Calculated properties

Formula	Symmetry	Method	Result	experiment
α-BaZn2As2	Pnma	r2SCAN	volume 23.2 Å³/atom	volume = 23.19 Å³/atom (diffraction)
perovskite KZnF3	Pm-3m	HSE06	calculated least direct gap 8.20 eV	-
SiC6As2H18Cl4(10-1) surface	P2_1/c	r2SCAN+rVV10	surface energy 0.13 J/m2	-
PtRb2C2	P-3m1	G0W0 with spin-orbit coupling	calculated band gap 1.88 eV	-